First-principles data

HSE06 predicts that Sn3Si7 (tin silicide) [I-4m2] (under biaxial strain of -1% in the (001) plane) has a volume of 24 Å3/atom.

HSE06 predicts that Ti6Sn2O [Fm-3m] has a volume of 16 Å3/atom.

r2SCAN gives Ba2LaNbO6 [I4/m] (-1.6% uniaxial strain along [100]) a volume of 16 Å3/atom. In experiments on unstrained Ba2LaNbO6 (C2/m), the volume is 16.10 Å³/atom (diffraction).

PBEsol predicts that Sr5CaAg4Zn2 intermetallic [C2/m] (pressure: 8 GPa) has a volume of 23 Å3/atom.

HISS gives Mn2Co3In intermetallic [Cmmm] (remark: doubtful) a volume of 15 Å3/atom.

rVV10 predicts that Se2Te2WZr [P3m1] has a volume of 26 Å3/atom.

r2SCAN gives BrTeTl3 [C2/m] (under biaxial strain of +3% in the (100) plane) a volume of 37 Å3/atom.

PBEsol predicts that HfTa3CN3 [Pm-3m] has a volume of 11 Å3/atom.

LDA predicts that Cs3I2N6Rb [P4] has a volume of 27 Å3/atom.

MACE-MPA-0 (machine-learned potential) predicts that Hf2Au3Zn intermetallic [P4mm] has a volume of 18 Å3/atom.

PET-OMat-S (machine-learned potential) predicts that Al2BiSb [P-4m2] has a volume of 32 Å3/atom.

HSE06 gives Zn3Al intermetallic [P-1] a volume of 16 Å3/atom.

r2SCAN predicts that CsRbCa2As2 (cesium rubidium calcium arsenide) [P4mm] has a volume of 36 Å3/atom.

PBEsol gives Ca3S2Te [P-3m1] (under biaxial strain of -0.75% in the (0001) plane) a volume of 25 Å3/atom.

r²SCAN+rVV10 predicts that Ga2PSb [R3m] (under biaxial strain of +2.4% in the (0001) plane) has a volume of 25 Å3/atom.

r2SCAN predicts that Li2S3Te [Cc] (remark: doubtful: it relaxed to a cell whose proportions differ from the given one's by over 8%) has a volume of 21 Å3/atom.